When ordered Cd0.75Hg0.25Te in #6 is calculated with DFT-PBE, the V/N is 36.1 Å³/atom.

When WSn2 in #180 is calculated with PET-OMAD-S (machine-learned potential), the V/N is 19.1 Å³/atom.

We ran rigid-ion Morse (force field) on ordered Ba0.5Sr0.5TiO3 in #225 (+3% isotropic strain within the (001) plane) and found that its V/N is 12.8 Å³/atom.

We ran DFT (LDA) on TiSiC2 in #156 (+1.6% isotropic strain within the (11-20) plane) and found that its V/N is 11.5 Å³/atom.

When Mg2Zn3S5 in R3m is calculated with AM05, the V/N is 21.2 Å³/atom.

We ran DFT-PBEsol on Ca5OSe4 in #139 (under 8 GPa) and found that its V/N is 20.7 Å³/atom.

When BaSrTe2O6 in Pm (+3% biaxial strain in the (001) plane) is calculated with SevenNet-l3i5+D3(BJ) (machine-learned potential), the V/N is 18.3 Å³/atom.

We ran DFT (LDA) on MoAg in Cmmm (-1% uniaxial strain along [001]) and found that its V/N is 15.4 Å³/atom.

We ran PET-OMat-S (machine-learned potential) on TaW4Mo3 in #65 (-1% uniaxial deformation along [010]) and found that its V/N is 16.2 Å³/atom.

We ran DFT-r2SCAN on Mn4InAlB4 in Cmmm and found that its V/N is 10.6 Å³/atom.

When KScZr2O6 in P4/mmm is calculated with DFT-PBE, the V/N is 13.8 Å³/atom.

When ordered Hg0.5Zn0.5S0.5Te0.5 in #160 (+0.5% uniaxial deformation along [11-20]) is calculated with PET-OMat-S (machine-learned potential), the V/N is 28.1 Å³/atom.

When Ti3Cu2Al2 in #107 (-3% isotropic strain within the (001) plane) is calculated with EAM (force field) (remark: doubtful: it relaxed to a cell whose proportions differ from the given one's by over 8%), the V/N is 15.7 Å³/atom.

When Ca2As in #225 is calculated with PBE+D3(BJ), the V/N is 27.5 Å³/atom.

We ran DFT-PBEsol on Ba2ZrTiO6 in P4/mmm and found that its V/N is 13.6 Å³/atom.

When ZrTa2C3 in #11 (+1% uniaxial deformation along [001]) is calculated with DFT-r2SCAN, the V/N is 11.7 Å³/atom.

We ran PBE+D3(BJ) on chalcopyrite CuGaSe2 (+0.5% uniaxial deformation along [001]) and found that its V/N is 21.8 Å³/atom. Experimentally, unstrained CuGaSe2 (I-42d) has a volume of 21.76 Å³/atom (293 K, diffraction).

When Al7P3As4 in #5 (+1% isotropic strain within the (001) plane) is calculated with SevenNet-l3i5 (machine-learned potential), the V/N is 22.4 Å³/atom.

We ran MACE-MPA-0+D3(BJ) (machine-learned potential) on Ta2O5 in #8 (+1.5% uniaxial deformation along [001]) and found that its V/N is 13.1 Å³/atom. Experiment gives unstrained Ta2O5 (Pmmm) a volume of 12.73 Å³/atom (diffraction).

We ran DFT-r2SCAN on wurtzite GaN in P63mc (-1% biaxial strain in the (0001) plane) and found that its V/N is 11.2 Å³/atom. As measured, unstrained GaN (P63mc) has a volume of 11.52 Å³/atom (diffraction).

We ran DFT-PBEsol on ordered Nb0.5Ta0.5Mo in #225 (-1% isotropic strain within the (001) plane) and found that its V/N is 16.1 Å³/atom.

We ran DFT-PBEsol on ordered Cd0.75Zn0.25S in #6 (+0.5% isotropic strain within the (001) plane) and found that its V/N is 23.4 Å³/atom.

We ran DFT-PBEsol on Sn2ScTaO6 in P4/mmm and found that its V/N is 13.1 Å³/atom.

When B2NP in P-3m1 is calculated with r2SCAN+rVV10, the V/N is 7.7 Å³/atom.